## Mo2O12TeW (P4)
PET-OMat-S (machine-learned potential) results
volume per atom: 13.7 Å³ per atom

## Al3P2Sb (P3m1), lattice fixed to that of Ga3P2Sb
PET-OMat-S (machine-learned potential) results
lowest Γ-point phonon frequency excluding acoustic modes (imaginary reported as negative): 58.06 cm⁻¹

## manganous oxide (R-3m)
PET-OMat-S (machine-learned potential) results
remark: doubtful
volume per atom: 11.5 Å³ per atom
expt.: MnO (Fm-3m): volume = 10.97 Å³/atom (diffraction)

## O8Ti3Zr (P-4m2)
GW (G0W0@PBEsol) results
calculated band gap: 3.69 eV